## HfI4 (P-1), neutral H interstitial, 30-atom cell, Hf-rich
rVV10 results
formation energy E_f: 1.73 eV

## Mg3Rh2NiIn3 (10-10) surface (P-62m, no. 189), film 6.5 angstroms in thickness
PBEsol+DMFT results
max. long-lived d moment (PM state): 0.053 μB
largest instantaneous d-shell magnetic moment: 1.043 μB
m*/m_band: 1.096

## In3Ga3S2Te4 (Cm, no. 8), sheet, thickness of 2 layers
MS-PBEl results
electron affinity (EA): 3.88 eV

## La2Pt2Au (P4/mbm, no. 127)
PET-OMAD-S (machine-learned potential) results
Hill shear modulus: 24.30 GPa
aggregate Young's modulus Y (VRH): 66.78 GPa
stiffness matrix element C11: 102.2 GPa
stiffness matrix element C12: 76.96 GPa
stiffness matrix element C13: 76.94 GPa
stiffness matrix element C33: 136.3 GPa

## monoclinic Ag2CO3, substitutional As on the C site (As(C)), with 16.7% arsenic
HSE06 hybrid DFT results
calculated widest band gap in the vicinity of the Fermi level: 1.130 eV
calculated electronic gap between occupied and empty levels: 0.000 eV
lab value: undoped Ag2CO3 (monoclinic, P21/m): band gap 2.5 eV

## CaMg2Al2N4 (Cm, no. 8)
DFT (PBEsol) results
Hill shear modulus: 78.11 GPa
aggregate Young's modulus Y (VRH): 196.1 GPa
Voigt-Reuss-Hill Poisson ratio ν_VRH: 0.255

## VRu4Si3 (P4/mmm), neutral Ru-on-V antisite, 32-atom cell, from the pure elements
PET-OMat-S (machine-learned potential) results
formation energy E_f: 1.97 eV

## YScCSe (P63mc), (11-20) surface, 5.4 Å film
r2SCAN meta-GGA results
average nearest-neighbor distance ⟨d_NN⟩: 2.347 Å
height difference between the highest and lowest nuclei in the film: 4.592 Å
shortest interatomic distance: 2.137 Å

## SrAu2AgZn2 (P-3m1)
DFT (PBEsol) results
volume per atom: 20.0 Å3/atom

## NiPt (P2/m, no. 10)
r2SCAN+rVV10 results
average DOS within approximately ±0.4 eV of the Fermi level: 0.897 states/eV per atom
degree of spin polarisation around E_F: -50.67 %
largest local magnetic moment (spin contribution): 0.976 μB
lab value: Ni0.5Pt0.5 (alloy, Fm-3m): ordered moment 0.28 μB (for Ni, magnetic diffuse neutron scattering)

## Pt8Pd (I4/mmm, no. 139)
EAM (force field) results
bulk modulus: 284 GPa

## HfZr2 (P6/mmm), (10-10) surface, 12.9 Å film
HISS results
calculated E_g: 0.00 eV
lab value: bulk HfZr2 (phase not stated): band gap 0 eV (a metal, no gap)

## Zr3NbC2N2 (R-3m)
DFT (PBEsol) results
remark: without LO-TO splitting
highest-frequency Γ mode without LO–TO splitting: 643 cm⁻¹

## Nb6ON5 (I4/mmm, no. 139)
r2SCAN meta-GGA results
calculated E_g: 0.00 eV

## MnFe2Ga (010) surface (Immm, no. 71), film 8.0 angstroms in thickness
HISS results
magnetic moment: 2.39 Bohr magnetons per atom

## α-ZrNCl, sheet, thickness of 3 layers
r2SCAN+rVV10 results
cleavage energy: 0.23 J m-2

## V3WIr4 (Imm2)
DFT (PBEsol) results
calculated E_g: 0.00 eV

## layered LiNbO2, substitutional Ir on the Li site (Ir(Li)), with 12.5% iridium
r2SCAN0 results
calculated widest band gap in the vicinity of the Fermi level: 3.116 eV
calculated electronic gap between occupied and empty levels: 3.116 eV
total spin moment m_s of the cell: 2 μB
largest local magnetic moment (spin contribution): 1.542 μB

## Sc2CF2 (P-3m1, no. 164)
vdW-DF3-opt1 results
Hill shear modulus: 59.83 GPa
aggregate Young's modulus Y (VRH): 143.2 GPa
stiffness matrix element C11: 270.1 GPa
stiffness matrix element C12: 74.87 GPa
stiffness matrix element C13: 54.00 GPa

## In5Ga3Se4S4 (P3m1, no. 156), neutral Ga vacancy (V(Ga)) (site 2 of 3), 48-atom cell, μ_i = μ_i(pure element)
r2SCAN+D3(BJ) results
remark: doubtful: it includes the strain energy of another functional's geometry
formation energy E_f: 3.28 eV

## Cs3SO4F (P-43m, no. 215), neutral O self-interstitial (O(i)), 36-atom host supercell
r2SCAN+rVV10 results
remark: doubtful: differences from other cells or methods may come from unequal k-meshes, smearings or other settings
largest local magnetic moment (spin contribution): 1.544 μB

## PbTi2SnO6 (Amm2, no. 38), neutral H at an interstitial site (H(i)), 30-atom cell, μ_i = μ_i(pure element)
r2SCAN meta-GGA results
remark: doubtful: it includes the strain energy of another functional's geometry
formation energy E_f: 1.37 eV

## BaAuNiSn2 (P4/nmm, no. 129)
DFT-LDA results
remark: doubtful: it includes the strain energy of another functional's geometry
formation energy per atom: -0.54 eV/atom

## Ag2Zn2Sn (100) surface (P4/mbm, no. 127), film 11.8 angstroms in thickness
HSE12s results
remark: doubtful
average DOS within approximately ±0.2 eV of the Fermi level: 0.278 states/eV per atom

## AuBe5-type HfNi5
HSE06 hybrid DFT results
volume per atom: 12.3 Å3/atom

## V4Mn3Mo (Im-3m, no. 229)
DFT (PBEsol) results
average DOS within approximately ±0.4 eV of the Fermi level: 0.579 states/eV per atom
degree of spin polarisation around E_F: -6.00 %
largest local magnetic moment (spin contribution): 0.317 μB
formation energy referenced to the Pm-3m phases of VMo and VMn: 48.30 meV/atom

## Sr3CaHf4O12 (Pm, no. 6), substitutional Sn on the Hf site (Sn(Hf)) (site 1 of 2), on 1 of 8 sublattice sites
B3LYP results
calculated widest band gap in the vicinity of the Fermi level: 6.193 eV
calculated electronic gap between occupied and empty levels: 6.193 eV

## HfTa3Nb2N6 (P3m1, no. 156), neutral Nb vacancy (V(Nb)) (site 1 of 2), 48-atom cell, μ_i = μ_i(pure element)
r2SCAN+SOC results
remark: doubtful: it includes the strain energy of another functional's geometry
formation energy E_f: 2.31 eV

## CaBiO2I (Cmcm, no. 63), substitutional F on the O site (F(O)), on 1 of 12 sublattice sites
r2SCAN meta-GGA results
substitutional energy: 0.50 eV

## Hf3C2 (11-20) surface (R-3m, no. 166), film 6.5 angstroms in thickness
HSE06 hybrid DFT results
remark: doubtful: it includes the strain energy of another functional's geometry
specific surface energy: 2.99 J m-2

## Hf4S5Se3 (P3m1, no. 156)
HISS results
calculated widest band gap in the vicinity of the Fermi level: 1.741 eV
calculated electronic gap between occupied and empty levels: 1.741 eV

## ScRh3 (Pm-3m), (311) surface, 4.7 Å film
r2SCAN meta-GGA results
average nearest-neighbor distance ⟨d_NN⟩: 2.550 Å
height difference between the highest and lowest nuclei in the film: 3.586 Å
shortest interatomic distance: 2.506 Å